Formula  Symmetry  Case  Theory  Remark  Result  measured
triclinic Ba1 Pt1 Se6  P-1  -  HSEsol  -  calculated direct gap Eg,dir 1.353 eV  -
rhombohedral Al4 As1 P2 Sb1  R3m  -  HSE06  -  calculated direct gap Eg,dir 1.414 eV  -
orthorhombic Ca1 Mg2 S3  Immm  -  N12-SX  -  calculated direct gap Eg,dir 4.307 eV  -
cubic Au1 In1 Ti1  F-43m  -  WC  -  calculated direct gap Eg,dir 0.759 eV  -
trigonal Cs2 F6 Ti1  P-3m1  -  HSE06  -  calculated direct gap Eg,dir 7.204 eV  -
fluorite HfO2  -  -  LAK  -  calculated direct gap Eg,dir 4.508 eV  HfO2 (monoclinic, P21/c): smallest direct gap 5.61 eV (powder, 300 K, diffuse reflectance)
orthorhombic Al1 Br2 I1  Cmcm  -  HSE06  -  calculated direct gap Eg,dir 2.548 eV  -
Cs2K2OBr2  I4/mmm  -  LDA  -  calculated direct gap Eg,dir 1.143 eV  -
monoclinic Al1 As3 Ga4 N2  C2  4 GPa  HLE17  -  calculated direct gap Eg,dir 0.923 eV  -
Ca2CdO3  P-3m1  -  r²SCAN  -  calculated direct gap Eg,dir 3.211 eV  -
trigonal Si2 Sn1  P3m1  biaxial ε∥ = +1.2%, (0001) plane  HSE06  -  calculated direct gap Eg,dir 0.594 eV  -
monoclinic Nb2 Se6 Sr1  C2/m  -  HSE06  -  calculated direct gap Eg,dir 1.218 eV  -
GaBP2  R3m  +3% uniaxial strain along [1-100], other dimensions held  HSE06+D3(BJ)  -  calculated direct gap Eg,dir 1.801 eV  -
tetragonal Al1 B1 P2  P-4m2  uniaxial [110] strain of -1.5%, laterally clamped  r²SCAN0  -  calculated direct gap Eg,dir 2.303 eV  -
rhombohedral Ba1 O3 Sb1  R3  -  HSE06  -  calculated direct gap Eg,dir 3.742 eV  Ba1 O3 Sb1 (breathing-distorted cubic perovskite, Fm-3m): smallest direct gap 2.54 eV (powder, 300 K, diffuse reflectance spectroscopy)
orthorhombic B1 F4 Li1  Cmcm  -  DD-RSH-CAM  -  calculated direct gap Eg,dir 16.52 eV  -
trigonal Al1 O3 Sn1  P-31m  -  HSE06  -  calculated direct gap Eg,dir 3.468 eV  -
Cs2H2FCl3  Fmm2  -1.2% uniaxial strain along [100]  GGA-PBEsol  -  calculated direct gap Eg,dir 4.968 eV  -
monoclinic Hg2 Mg1 S3  Cc  -  HSE06  -  calculated direct gap Eg,dir 1.597 eV; hole eff. mass (directional harmonic avg.) 0.378 m_e  -
RbK4AuP2  R-3m  -  HSE03  -  calculated direct gap Eg,dir 1.767 eV  -
tetragonal In2 N4 Sc1 Y1  P4/mmm  -  RS-DDH  -  calculated direct gap Eg,dir 0.796 eV  -
triclinic Ag2 Ba1 Ge1 S1 Se3  P1  uniaxially strained by +2% along [100]  SCAN+rVV10  -  calculated direct gap Eg,dir 0.785 eV  -
Al2SSe2  Imm2  -  MN12-SX  -  calculated direct gap Eg,dir 3.327 eV  -
BaAg2SiSe4  I-42m  +0.5% biaxial strain in the (001) plane  PBEsol+D3(BJ)  doubtful: the gap is so narrow that the bands may be crossed or inverted  calculated direct gap Eg,dir 1.072 eV  -
tetragonal Cd1 Hg1 S2  P-4m2  8 GPa  r²SCAN  -  calculated direct gap Eg,dir 0.758 eV  -
cubic LaAlO3  Pm-3m  -  HSE06  -  calculated direct gap Eg,dir 5.019 eV  LaAlO3 (perovskite, R-3c): band gap 5.6 eV
hexagonal Ba1 Na1 P1  P-62m  -  HSE06@PBE  -  calculated direct gap Eg,dir 1.561 eV  -
rhombohedral I6 K2 Rb1 Y1  R3  -  GGA-PBEsol  -  calculated direct gap Eg,dir 3.566 eV  -
BeZn3Se3Te  Pmm2  -  r²SCAN  -  calculated direct gap Eg,dir 1.901 eV  -
Cs2Mg2PBi  P4mm  -  HSE06  -  calculated direct gap Eg,dir 1.399 eV  -
Mg6GeO8  Fm-3m  -  DD-RSH-CAM+SOC  -  calculated direct gap Eg,dir 8.406 eV  -
tetragonal C5 Ge1 Si4  I-4m2  -  HSE06  -  calculated direct gap Eg,dir 2.485 eV  -